When zinc-blende BeSe (F-43m) is calculated with LDA, the Hill shear modulus is 56.18 GPa, the Young's modulus E in the Hill approximation is 137.8 GPa, the single-crystal elastic constant C11 is 137.6 GPa, the single-crystal elastic constant C12 is 56.92 GPa, the single-crystal elastic constant C44 is 70.15 GPa and the maximum zone-centre vibrational frequency of the computational cell is 620.2 cm^-1. When the tantalum indium carbide Ta3InC (Pm-3m) is calculated with PET-OMAD-S (machine-learned potential), the Hill shear modulus is 57.49 GPa, the Young's modulus E in the Hill approximation is 157.5 GPa, the single-crystal elastic constant C11 is 329.1 GPa, the single-crystal elastic constant C12 is 138.2 GPa, the single-crystal elastic constant C44 is 40.44 GPa and the Poisson's ratio (Hill) is 0.370. When the cadmium mercury selenide CdHgSe2 (P-4m2) is calculated with PET-OMAD-S (machine-learned potential), the Hill shear modulus is 14.52 GPa, the Young's modulus E in the Hill approximation is 39.76 GPa, the single-crystal elastic constant C11 is 75.66 GPa, the single-crystal elastic constant C12 is 31.70 GPa, the single-crystal elastic constant C13 is 45.30 GPa and the single-crystal elastic constant C33 is 60.45 GPa. We ran PET-OMat-S (machine-learned potential) on NbMoN2 (P63/mmc) and found that its Hill shear modulus is 224.5 GPa, its Young's modulus E in the Hill approximation is 549.7 GPa, its single-crystal elastic constant C11 is 572.4 GPa, its single-crystal elastic constant C12 is 197.2 GPa, its single-crystal elastic constant C13 is 175.4 GPa and its single-crystal elastic constant C33 is 767.7 GPa. When the magnesium zinc telluride MgZn3Te4 (P-43m) is calculated with PET-OMAD-S (machine-learned potential), the Hill shear modulus is 19.70 GPa, the Young's modulus E in the Hill approximation is 51.51 GPa, the maximum zone-centre vibrational frequency of the computational cell is 266.6 cm^-1, the mixing enthalpy with respect to F-43m ZnTe and F-43m MgTe is 14.00 meV/atom, the Poisson's ratio (Hill) is 0.307 and the longitudinal sound speed in the polycrystalline material is 3.700 km s⁻¹. As measured, InN (P63mc) has a C11 of 225 GPa (film, grazing-incidence inelastic x-ray scattering), a C13 of 108 GPa (film, grazing-incidence inelastic x-ray scattering) and a C33 of 265 GPa (film, grazing-incidence inelastic x-ray scattering). As measured, unstrained InN (P63mc) has a C12 of 104 GPa (298 K). When wurtzite indium nitride (P6_3mc) (biaxially strained by -1.2% in the (0001) plane) is calculated with PBEsol, the Hill shear modulus is 53.53 GPa, the Young's modulus E in the Hill approximation is 143.0 GPa, the single-crystal elastic constant C11 is 223.5 GPa, the single-crystal elastic constant C12 is 117.8 GPa, the single-crystal elastic constant C13 is 95.43 GPa and the single-crystal elastic constant C33 is 244.8 GPa. We ran PET-OMAD-S (machine-learned potential) on RuPtAgAl (F-43m) and found that its Hill shear modulus is 53.74 GPa, its Young's modulus E in the Hill approximation is 147.9 GPa, its single-crystal elastic constant C11 is 233.0 GPa, its single-crystal elastic constant C12 is 182.5 GPa, its single-crystal elastic constant C44 is 88.60 GPa and its Poisson's ratio (Hill) is 0.376. We ran PBEsol on PtS (platinum(II) sulfide) (P4_2/mmc) and found that its Hill shear modulus is 33.79 GPa, its Young's modulus E in the Hill approximation is 94.31 GPa, its single-crystal elastic constant C11 is 212.7 GPa, its single-crystal elastic constant C12 is 66.41 GPa and its single-crystal elastic constant C13 is 140.7 GPa. When the tin silicide SnSi3 (P-4m2) is calculated with PBEsol, the Hill shear modulus is 45.95 GPa, the Young's modulus E in the Hill approximation is 114.7 GPa, the maximum zone-centre vibrational frequency of the computational cell is 452.6 cm^-1, the mixing energy relative to Sn and Si in the Fd-3m structure is 114.4 meV/atom, the Poisson's ratio (Hill) is 0.247 and the longitudinal sound speed in the polycrystalline material is 6.146 km s⁻¹. Measurements on SnTe (Fm-3m) find a shear modulus of 19.7 GPa (ultrasonic pulse echo), a Young's modulus of 51.2 GPa (ultrasonic pulse echo), a C11 of 109.3 GPa (298 K), a C12 of 2.1 GPa (cubic, 293 K), a C44 of 11.72 GPa (298 K) and a Poisson's ratio of 0.267 (isotropic average of measured elastic constants). When rock-salt SnTe (Fm-3m) is calculated with PBEsol, the Hill shear modulus is 30.82 GPa, the Young's modulus E in the Hill approximation is 75.96 GPa, the single-crystal elastic constant C11 is 137.5 GPa, the single-crystal elastic constant C12 is 2.20 GPa, the single-crystal elastic constant C44 is 17.06 GPa and the Poisson's ratio (Hill) is 0.232. We ran PET-MAD-S 1.6 (machine-learned potential) on intermetallic AuAg2Cd (P-3m1) and found that its Hill shear modulus is 23.18 GPa, its Young's modulus E in the Hill approximation is 64.05 GPa, its single-crystal elastic constant C11 is 119.5 GPa, its single-crystal elastic constant C12 is 80.31 GPa, its single-crystal elastic constant C13 is 68.73 GPa and its single-crystal elastic constant C33 is 138.8 GPa. When C1 Hf1 N2 Ti2 (I4/mmm) is calculated with PET-OMAD-S (machine-learned potential), the Hill shear modulus is 167.3 GPa, the Young's modulus E in the Hill approximation is 412.2 GPa, the single-crystal elastic constant C11 is 463.3 GPa, the single-crystal elastic constant C12 is 182.4 GPa, the single-crystal elastic constant C13 is 103.4 GPa and the single-crystal elastic constant C33 is 604.6 GPa. We ran PET-OMat-S (machine-learned potential) on LiAlGe (P4/nmm) and found that its Hill shear modulus is 19.88 GPa, its Young's modulus E in the Hill approximation is 51.09 GPa, its single-crystal elastic constant C11 is 82.35 GPa, its single-crystal elastic constant C12 is 26.31 GPa, its single-crystal elastic constant C13 is 17.94 GPa and its single-crystal elastic constant C33 is 69.81 GPa. When MgZnSe2 (R-3m) is calculated with PBEsol, the Hill shear modulus is 35.25 GPa, the Young's modulus E in the Hill approximation is 91.07 GPa, the single-crystal elastic constant C11 is 124.1 GPa, the single-crystal elastic constant C12 is 51.76 GPa and the single-crystal elastic constant C13 is 42.95 GPa. When rock-salt BaSe (Fm-3m) (at 1 GPa) is calculated with PBEsol, the Hill shear modulus is 24.07 GPa, the Young's modulus E in the Hill approximation is 61.23 GPa, the single-crystal elastic constant C11 is 105.9 GPa, the single-crystal elastic constant C12 is 14.16 GPa and the single-crystal elastic constant C44 is 15.16 GPa. In experiments on CoB (Pnma), the Debye temperature is 696 K (calorimetric, low-temperature specific heat). We ran PET-OMAD-S (machine-learned potential) on CoB (cobalt monoboride) (Pnma) and found that its Hill shear modulus is 162.9 GPa, its Young's modulus E in the Hill approximation is 417.6 GPa, its Poisson's ratio (Hill) is 0.281, its longitudinal sound speed in the polycrystalline material is 8.336 km s⁻¹, its shear sound speed (polycrystalline) is 4.597 km s⁻¹ and its elastic-constant Debye temperature TD is 778.8 K. When the potassium yttrium oxide KYO2 (R-3m) is calculated with PBEsol, the Hill shear modulus is 54.05 GPa, the Young's modulus E in the Hill approximation is 134.6 GPa, the single-crystal elastic constant C11 is 203.1 GPa, the single-crystal elastic constant C12 is 56.23 GPa and the single-crystal elastic constant C13 is 35.90 GPa. We ran PET-MAD-S 1.6 (machine-learned potential) on CaCu2 (I4/mmm) and found that its Hill shear modulus is 26.00 GPa, its Young's modulus E in the Hill approximation is 67.68 GPa, its single-crystal elastic constant C11 is 76.85 GPa, its single-crystal elastic constant C12 is 55.56 GPa, its single-crystal elastic constant C13 is 35.23 GPa and its single-crystal elastic constant C33 is 106.1 GPa. Experimentally, GaAs (F-43m) has a shear modulus of 46.6 GPa, a Young's modulus of 117 GPa, a C11 of 121.1 GPa, a C12 of 53.8 GPa (cubic, single crystal) and a C44 of 59.4 GPa (zinc blende, 300 K). We ran PBEsol on cubic gallium arsenide and found that its Hill shear modulus is 42.96 GPa, its Young's modulus E in the Hill approximation is 106.9 GPa, its single-crystal elastic constant C11 is 109.6 GPa, its single-crystal elastic constant C12 is 49.78 GPa and its single-crystal elastic constant C44 is 54.73 GPa. We ran PET-OMat-S (machine-learned potential) on Ca3GeAs (Pm-3m) and found that its Hill shear modulus is 20.00 GPa, its Young's modulus E in the Hill approximation is 49.84 GPa, its single-crystal elastic constant C11 is 80.56 GPa, its single-crystal elastic constant C12 is 8.75 GPa, its single-crystal elastic constant C44 is 13.23 GPa and its Poisson's ratio (Hill) is 0.246. We ran PBEsol on B1 Ga1 P2 (P-4m2) and found that its Hill shear modulus is 83.76 GPa, its Young's modulus E in the Hill approximation is 202.9 GPa, its single-crystal elastic constant C11 is 234.8 GPa, its single-crystal elastic constant C12 is 34.29 GPa and its single-crystal elastic constant C13 is 72.55 GPa. When the lithium silver indium telluride LiAgIn2Te4 (I-4) is calculated with PBEsol, the Hill shear modulus is 12.16 GPa, the Young's modulus E in the Hill approximation is 32.54 GPa, the maximum zone-centre vibrational frequency of the computational cell is 325.8 cm^-1, the mixing enthalpy with respect to I-42d AgInTe2 and I-42d LiInTe2 is 0.644 meV/atom, the Poisson's ratio (Hill) is 0.338 and the longitudinal sound speed in the polycrystalline material is 3.025 km s⁻¹. We ran PET-MAD-S 1.6 (machine-learned potential) on VNbCN (P3m1) and found that its Hill shear modulus is 171.9 GPa, its Young's modulus E in the Hill approximation is 424.7 GPa, its single-crystal elastic constant C11 is 530.1 GPa, its single-crystal elastic constant C12 is 197.4 GPa, its single-crystal elastic constant C13 is 80.87 GPa and its single-crystal elastic constant C33 is 624.8 GPa. We ran PET-OMAD-S (machine-learned potential) on the hafnium aluminum boride HfAlB4 (Pmmm) and found that its Hill shear modulus is 142.7 GPa, its Young's modulus E in the Hill approximation is 351.3 GPa, its maximum zone-centre vibrational frequency of the computational cell is 949.9 cm^-1, its mixing enthalpy with respect to P6/mmm HfB2 and P6/mmm AlB2 is 41.89 meV/atom, its Poisson's ratio (Hill) is 0.231 and its longitudinal sound speed in the polycrystalline material is 7.370 km s⁻¹.